v2-sregTM predicts that a neutral Ni monovacancy (V_Ni) in YNiAl₄ in #11 (24-atom cell) has a density of states N(E) averaged over approximately EF ± 0.4 eV of 0.340 states/eV per atom.
HSEsol gives a (101)-oriented surface of Hf₄MoGe₃ in #140 (9.3 Å film) (remark: doubtful: it includes the strain energy of another functional's geometry) an E_surf of 2.12 J/m2.
mTASK predicts that a substitutional P impurity at the Ag site (P_Ag) in chalcopyrite AgGaS₂ (1 in 10) has a computed largest energy gap near the Fermi level of 1.734 eV and a computed gap between the highest occupied and lowest unoccupied levels of 1.734 eV. Experimentally, undoped AgGaS2 (I-42d) has a band gap of 2.65 eV.
DFT (PBEsol) gives a neutral Se monovacancy (V_Se) (site 1 of 2) in ordered ZnS₀.₂₅Se₀.₅Te₀.₂₅ in #82 (32-atom cell, from the pure elements) an E_f of 3.63 eV.